Simulation summary

Calculations on Sr2Ag2HfSe5 (space group C2/m) with HSE yield an electron effective mass of 0.41 m_e.
Calculations on Sn5Ge4Si (space group R3m) with r2SCAN-L yield a formation energy per atom of 0.1 eV per atom.
With MGGAC, we obtain for tetragonal Al₂BP₂As (space group #119) (-2.4% biaxial strain parallel to (001)) a computed E_gap of 1.5 eV.
Calculations on TaW2S2Se4 (space group P3m1) with HISS+SOC yield a computed E_gap of 0.0 eV.
With LDA, we obtain for orthorhombic LaCaNiCu (space group #38) a cell volume per atom of 21 Å3/atom.
Calculations on rhombohedral ZnIn₂SnO₆ (space group #146) (-1.2% [0001] uniaxial strain) with GGA-PBEsol yield a lowest optical phonon frequency at Γ (imaginary shown as negative) of 113.1 cm-1.
Calculations on monoclinic Ba₄CuAu (space group #10) with PET-MAD-S 1.6 (machine-learned potential) yield a largest normal-mode wavenumber at the simulation cell's Brillouin-zone center of 104.0 cm-1 and a mixing enthalpy with respect to I4/mmm Ba₂Cu and I4/mmm Ba₂Au of -3.527 meV/atom.
With GGA-PBEsol, we obtain for rhombohedral ordered InP₀.₆Sb₀.₄ (space group #160) a G_H of 24.18 GPa, a VRH-averaged elastic modulus E of 63.10 GPa, an elastic stiffness constant C11 of 89.15 GPa, an elastic stiffness constant C12 of 38.99 GPa, an elastic stiffness constant C13 of 31.50 GPa and an elastic stiffness constant C33 of 102.9 GPa.
With GGA-PBEsol, we obtain for monoclinic SnO₂ (space group #12) a cell volume per atom of 14 Å3/atom. In the lab, SnO2 (P42/mnm) shows a volume of 11.92 Å³/atom (diffraction).
With LDA (VWN), we obtain for trigonal InGaPSb (space group #156) (-1% biaxial strain parallel to (0001)) a DOS near E_F (about ±0.2 eV) of 0.180 states/eV per atom and an avg. Fermi velocity v_F of 3.454 10⁵ m/s.
Calculations on tetragonal NiAg₈ (space group #139) with WC yield a formation energy per atom of 0.1 eV per atom.
Calculations on Tl4AgBr3I2 (space group C2/m) with GGA-PBEsol yield a lowest optical phonon frequency at Γ (imaginary shown as negative) of 18.92 cm-1, a mean high-frequency relative permittivity of 6.213 and an isotropically averaged refractive index n(λ → ∞) of 2.493.
With GGA-PBEsol, we obtain for cubic Ni₃Si (space group #225) a DOS near E_F (about ±0.2 eV) of 0.662 states/eV per atom and an avg. Fermi velocity v_F of 4.533 10⁵ m/s.
Calculations on tetragonal Na₂MgSnSe₄ (space group #82) (under 0.5 GPa) with AM05 yield a computed E_gap of 1.8 eV.
Calculations on Zr2TiN (space group P63/mmc) with LDA (remark: doubtful: it includes the strain energy of another functional's geometry) yield a formation energy per atom of -1.0 eV per atom.
Calculations on tetragonal TiZnRhGa (space group #119) with LDA yield a computed E_gap of 0.0 eV.
With rev-vdW-DF2, we obtain for monoclinic SrNa₂SiS₃Se (space group #8) a hole eff. mass (directional harmonic avg.) of 1.118 m_e.
Calculations on orthorhombic Sc₃Pt₂Al (space group #71) with r²SCAN yield a cell volume per atom of 19 Å3/atom.
Calculations on rhombohedral ordered In₀.₆Al₀.₄As (space group #160) (under 2 GPa) with GGA-PBEsol yield a cell volume per atom of 25 Å3/atom.
Calculations on cubic ScNi₄Ag (space group #216) with GGA-PBEsol yield a v_L (polycrystal) of 5.855 km/s, a shear sound speed (polycrystalline) of 3.199 km/s and a Debye temperature from elastic constants of 455.3 K.
Calculations on rhombohedral NaTlSe₂ (space group #160) with r2SCAN0 yield a computed min. direct gap of 1.538 eV.
With HSE, we obtain for rhombohedral PtRu (space group #166) a cell volume per atom of 14 Å3/atom.
With GGA-PBEsol, we obtain for Cs2ZnSi (space group Cmcm) a cell volume per atom of 36 Å3/atom.
Calculations on Cd6HgSe3Te4 (space group R3m) with MACE-MPA-0 (machine-learned potential) yield a cell volume per atom of 34 Å3/atom.
Calculations on orthorhombic Ga₄AlN₃As₂ (space group #44) with GGA-PBEsol yield a lowest optical phonon frequency at Γ (imaginary shown as negative) of 67.50 cm-1.
Calculations on tetragonal HfTi₂InB (space group #123) with r2SCAN+SOC yield a formation energy per atom of -0.5 eV per atom.
With DD-PBE0, we obtain for rhombohedral K₃Cu₃P₂ (space group #166) (under 4 GPa) a computed min. direct gap of 2.009 eV.
Calculations on In2GaAlP4 (space group Cm) (-3.6% biaxial strain in the (100) plane) with r²SCAN yield a low-frequency dielectric constant of 11.
With HSE, we obtain for monoclinic Cu₂CdSnS₂Se₂ (space group #5) a computed E_gap of 1.0 eV.
Calculations on orthorhombic Li₂MgCdBiSb (space group #25) with GGA-PBEsol (remark: doubtful: the gap is so narrow that the bands may be inverted) yield a hole eff. mass (directional harmonic avg.) of 0.063 m_e.
Calculations on KTlS2 (space group I4/mcm) with r²SCAN yield a largest normal-mode wavenumber at the simulation cell's Brillouin-zone center of 303.6 cm-1.
With GGA-PBEsol, we obtain for monoclinic Ag₂Ga₂S₃Te (space group #5) a hole eff. mass (directional harmonic avg.) of 0.247 m_e, a G_H of 19.22 GPa, a VRH-averaged elastic modulus E of 52.35 GPa, a largest normal-mode wavenumber at the simulation cell's Brillouin-zone center of 336.8 cm-1, a Poisson's ratio ν_H in the Hill approximation of 0.362 and a v_L (polycrystal) of 4.116 km/s.